Computed values

| Crystal | Symmetry | System | Functional | Remark | Result | measured |
|---|---|---|---|---|---|---|
| tetragonal ordered CdGe0.5Si0.5Sb2 | I-4 | at p = 3 GPa | DFT (PBEsol) | - | softest optical mode frequency at q = 0 (negative if unstable) 21.95 1/cm | - |
| SrLaPS | R3m | - | TM | - | ΔEf -1.88 eV atom⁻¹ | - |
| monoclinic Pt3TeS5 | Cm | - | BEEF-vdW | doubtful: it relaxed to a cell whose proportions differ from the given one's by over 8% | V/N 22.5 Å³ per atom | - |
| hexagonal BaZnBO3F | P-6 | (11-20) plane strained biaxially by +2% | DFT (PBEsol) | - | static dielectric constant 12.4 | - |
| cubic Sr2Si | Fm-3m | (001) plane strained biaxially by +1.6% | DFT (r2SCAN) | - | V/N 38.0 Å³ per atom | unstrained Sr2Si (Pnma): volume = 33.35 Å³/atom (diffraction) |
| tetragonal BiAg2GaS4 | I-4 | - | DFT (PBEsol) | - | softest optical mode frequency at q = 0 (negative if unstable) 21.56 1/cm; average high-frequency dielectric constant 8.529; direction-averaged n(0) 2.920 | - |
| monoclinic Y2ScPt6Pd3 | C2/m | (010) plane strained biaxially by -1.5% | PET-MAD-S 1.6 (machine-learned potential) | without LO-TO splitting | ω_max(Γ) 229 1/cm | - |
| Cs2KCuF6 | Fm-3m | -0.8% biaxial strain in the (111) plane | hybrid DFT (HSE06) | - | softest optical mode frequency at q = 0 (negative if unstable) 63.64 1/cm | - |
| Sn3SeS5 | R3 | - | r2SCAN+D3(BJ) | - | calculated Eg (direct) 1.707 eV | - |
| tetragonal Ti3Ru2Ir | P4/mmm | - | DFT (r2SCAN) | - | electronic density of states near the Fermi level (within about 0.2 eV) 0.567 states/eV per atom; isotropically averaged Drude plasma energy 4.232 eV; intraband plasma energy for polarisation parallel to the basal plane 4.630 eV; c-axis Drude plasma frequency 3.294 eV; orientationally averaged ρλ figure of merit 12.67 10⁻¹⁶ Ω m²; basal-plane ρλ 10.36 10⁻¹⁶ Ω m² | - |
| tetragonal Li3UO4 | I4/mmm | +2% [100] uniaxial strain | HISS | - | net magnetic moment μ 0.12 μB per atom | - |
| FrKI2 | R-3m | - | r2SCAN+rVV10 | - | conduction-band effective mass 0.33 mₑ | - |